According to DFT-r2SCAN, Co3GeSi2 (Pnma) has a calculated energy band gap of 0.0 eV.
At the DFT-HSE06 level, Al1 As2 K2 Na1 (Ibam, orthorhombic) shows a calculated energy band gap of 1.9 eV.
At the PBEsol+DMFT at 600 K with a fixed double counting, paramagnetic level, Fe1 O3 V1 (R-3, rhombohedral) (double counting: fixed, kelvin: 600) shows a max. long-lived local moment mz (DMFT, PM phase) of 3.7 μB and a max. local √⟨m_z²⟩ (DMFT) of 3.79 μB.
According to r2SCAN+rVV10, Au1 Cl6 Y1 (C2, monoclinic) has a calculated minimum direct band gap of 1.32 eV.
According to DFT-r2SCAN, CsAuF4 (I4/mcm) has a volume of 22 Å³/atom.
According to DFT-HSE06, Ba2Mg(BO3)2 (R-3m) has a calculated energy band gap of 6.5 eV.
At the DFT-PBE level, TiBe2H2 (P6/mmm) shows a formation energy of -0.2 eV per atom.
At the DFT-r2SCAN level, RbKCo2O4 (I-4) shows a mass per unit volume of 4.16 g/cm^3 and an E_coh of 4.24 eV per atom.
At the r2SCAN+rVV10 level, Cs1 Hg1 O3 Y1 (Cmcm, orthorhombic) shows a volume of 20 Å³/atom.
According to DFT-r2SCAN, Fe2 Pt1 (I4/mmm, tetragonal) has a mass per unit volume of 12.83 g/cm^3, a decomposition energy (negative if stable) of 51 meV atom⁻¹, an E_coh of 5.20 eV per atom and a density of states at the Fermi level of 0.86 per eV per atom.
According to r2SCAN+D4, C2N2S2ClF3 (P-1) has a calculated minimum direct band gap of 2.37 eV.
At the DFT-r2SCAN level, BaAgF6 (C2/m) shows a volume of 15 Å³/atom.
According to DFT-r2SCAN, Li1 Lu1 O2 (R-3m, rhombohedral) has a mass per unit volume of 7.72 g/cm^3 and an E_coh of 6.00 eV per atom.
According to DFT-PBE, B7 Be5 (P-43m, cubic) has a mass per unit volume of 2.41 g/cm^3, a decomposition energy (negative if stable) of -2 meV atom⁻¹, an E_coh of 5.22 eV per atom and a density of states at the Fermi level of 0.09 per eV per atom.
At the DFT-r2SCAN level, Au2 P7 (C2/m, monoclinic) shows a mass per unit volume of 5.61 g/cm^3, a decomposition energy (negative if stable) of 5 meV atom⁻¹ and an E_coh of 3.49 eV per atom.
According to DFT-r2SCAN, Rh2 Si2 U1 (P4/nmm, tetragonal) has a volume of 17 Å³/atom. Measurements on Rh2 Si2 U1 (I4/mmm) find a volume of 15.94 Å³/atom (diffraction).